chalcopyrite CuTlTe2
functional: r²SCAN+rVV10
total magnetic moment per atom: 0.00 Bohr magnetons per atom

Cu3AsSe4 (I-42m)
functional: r²SCAN+rVV10
remark: 73% if the elements aren't told apart
relative area of the most exposed facet family in the Wulff construction: 58 %

AuCsSiS3 (C2/m)
functional: r²SCAN+rVV10
ΔH_f: -0.93 eV/atom

MgB2C2 (Pmmn)
functional: r²SCAN
volume: 9.9 A^3/atom

Ta3O6N (Cm)
functional: r²SCAN+rVV10
G-modulus: 82 GPa
elastic modulus: 219 GPa

silicon diselenide (SiSe2) (P2_1/c)
functional: an optimally tuned hybrid (PBE-based, with a spin-orbit correction)
theoretical difference between the minimum direct gap and the fundamental gap with the optimally tuned hybrid functional: 0.17 eV

(100) Sc5Ge4 surface (Pnma)
functional: PBEsol
work function: 3.64 eV

Al3RuHf2 (P6_3/mmc)
functional: r²SCAN
remark: the magnetic order is undecided
highest magnetic moment on any atom: 0.13 μB
saturation magnetization: 0.05 T
magnitude of the spin polarisation P at the Fermi energy: 28 %
magnetic energy difference ΔE = E_other − E_FM (lowest-energy other order): 3 meV per magnetic atom

Nb16Ca7SrO32 (Cm)
functional: r²SCANh
theoretical E_gap: 2.04 eV

(100) Ga2Au2La surface (P4/nmm)
functional: r²SCAN
work function: 4.04 eV

Ga8Ag8Te7SeS8 (P1)
functional: HSEsol
volume: 24.7 A^3/atom

SrPrScO4 (P212121)
functional: HSE06
remark: 4f levels left out
theoretical E_gap: 5.65 eV

perovskite scandium chromite
functional: r²SCAN+U+rVV10
smallest splitting between the lowest and next conduction bands near the conduction band minimum: 0.08 eV
lightest principal electron mass: 1.33 m_e
largest principal value of the conduction-band effective mass tensor: 2.29 m_e
abs(E_c↑ − E_c↓): 0.00 eV
interband spacing to the next-higher band at the electron band edge: 0.12 eV
minimum splitting between the top two valence bands near the VBM: 0.00 eV

silver ditungstate (Ag2W2O7) (P-1), (010)-oriented surface
functional: r²SCAN
γ_surf: 0.30 J/m²

(111) Ga3RuHo surface (Pm-3m)
functional: PBEsol
γ_surf: 1.65 J/m²

bismuth oxysulfide (Bi2O2S) (Pnnm)
functional: r²SCAN
total magnetic moment per atom: 0.00 Bohr magnetons per atom

AgNa2F4 (P2_1/c)
functional: r²SCAN, with faces that a learned potential relaxed and DFT didn't
E_form of a 5 nm particle from MLFF-relaxed slabs not re-relaxed in DFT: -2.230 eV/atom

(100) SnAg2Se2S surface (Cmc2_1)
functional: r²SCAN
γ_surf: 0.14 J/m²

(105) Cr3Sr2As2O2 surface (I4/mmm)
functional: r²SCAN+rVV10
γ_surf: 1.24 J/m²

Hf3Co (Cmcm), (021) surface
functional: r²SCAN
γ_surf: 2.08 J/m²

Ni7SnTa16O48 (P-1)
functional: r²SCAN+U
remark: the magnetic order is undecided
total magnetic moment per atom: 0.03 Bohr magnetons per atom

thulium orthoferrite (TmFeO3) (Pnma)
functional: HSE06
volume: 10.9 A^3/atom
measured: volume 11.10 Å³/atom (diffraction)

CoCu3Al4 (P4/mmm), (104) surface
functional: r²SCAN
work function: 4.62 eV

Mn3Al10 (P63/mmc)
functional: r²SCAN
root-mean-square Fermi speed ⟨v_F²⟩^(1/2): 2.80 10⁵ m/s
a-axis plasma energy ħω_p: 2.23 eV
Drude plasma frequency for E ∥ b: 2.23 eV
plasma frequency along the c axis: 1.98 eV